First-principles data

## stibnite Sb₂S₃ in Pnma
r²SCAN+D4 results
bulk modulus B: 27 GPa
experiment: bulk modulus 26.9 GPa

## BaTm₂CuO₅ in Pnma
r²SCAN+D3 results
formation enthalpy: -3.11 eV per atom

## Fe₂As in P4/nmm
BLYP results
average volume per atom: 14.5 Å^3/atom
experiment: volume 13.10 Å³/atom (diffraction)

## MgCu2-type GdAl₂
r²SCAN+D4 results
site-resolved spin magnetic moment of Gd: 7.34 μ_B